LuPdAs (space group P-62m) by DFT-PBEsol → mean linear thermal expansion at 300 K in the full quasi-harmonic approximation by PBEsol 14.6 10⁻⁶/K, share of the other modes' expansion at 300 K that stiffening modes cancel, by PBEsol 0.0 %
tetragonal SnHgLi₂Se₄ (space group I4̄2m, tetragonal) by DFT-HSE06 → volume 26 Å³/atom
hexagonal ZnPt₂Li (space group P6̄m2, hexagonal) by DFT-r2SCAN → magnetic moment 0.0 μB/atom
Cu2BeSiS4 (space group I-42m) by DFT-r2SCAN → magnetic moment 0.0 μB/atom
triclinic AlBeBaI₇ (space group P1, triclinic) by r2SCAN+rVV10 → volume 42 Å³/atom
orthorhombic Ni₃Rb₂S₄ (space group Fmmm, orthorhombic), temperature: 600, bands: hse06, doping: 21 by Boltzmann transport at a constant relaxation time (r2SCAN's bands fitted to HSE06's, with spin-orbit coupling) → Seebeck coefficient with 10²¹ electrons per cm³ at 600 K from the bands alone -133 μV/K, conductivity mass with 10²¹ electrons per cm³ at 600 K 1.44 mₑ, complexity factor with 10²¹ electrons per cm³ at 600 K 2.4, peak power factor with electrons at 600 K for 10 fs 37.0 μW/(cm K²), peak power factor with electrons at 600 K for 10 fs along the best axis 44.0 μW/(cm K²), ratio of the best axis's peak power factor with electrons at 600 K to the worst axis's at that doping 1.6
cubic AlLa (space group Pm3̄m, cubic) by DFT-r2SCAN → magnetic moment 0.0 μB/atom
tetragonal MoZr₅Sb₂ (space group I4/mcm, tetragonal) by DFT-PBEsol → volume 21 Å³/atom
cubic rubidium calcium hydride (space group Pm3̄m, cubic) by r2SCAN+rVV10 → volume 18 Å³/atom [experimental value: volume 18.80 Å³/atom (diffraction)]
orthorhombic ordered Ba₀.₅Sr₀.₅Pt (space group Pmma, orthorhombic) by DFT-PBEsol → formation energy -0.7 eV/atom
tetragonal Pd₂LaB₂C (space group I4/mmm, tetragonal) by DFT-r2SCAN → formation energy -0.6 eV/atom
orthorhombic Pd₂Ni₂Ac₃La (space group Pmm2, orthorhombic) by DFT-PBEsol → magnetic moment 0.0 μB/atom
tetragonal GaCuI₄ (space group I4̄, tetragonal) by r2SCAN+rVV10 → lowest optical vibration 45 cm⁻¹, highest vibration at Γ, with the longitudinal shift 226 cm⁻¹, frequency of Cu in step with its own copies 115 cm⁻¹
rhombohedral Lu₂CCl₂ (space group R3̄m, rhombohedral) by r2SCAN+D4 → density-of-states mass of the electrons 2.72 mₑ, electrons' least distance to the next band, among the states near their edge 3.47 eV, electron mass in the lightest direction 0.34 mₑ, electron mass in the heaviest direction 46.15 mₑ, electrons' distance to the next band at their edge 3.55 eV, density-of-states mass of the holes 5.11 mₑ
tetragonal ThOCl (space group P4/nmm, tetragonal) by r2SCAN, for the best-conducting or the mean polarisation (remark: above a zero of ε1 at 1.70 eV that is too damped to count) → energy of the lowest plasmon for the best-conducting or the mean polarisation 14.47 eV
tetragonal ThCe₃N₄Te₂ (space group P4mm, tetragonal) by DFT-r2SCAN → magnetic moment 0.0 μB/atom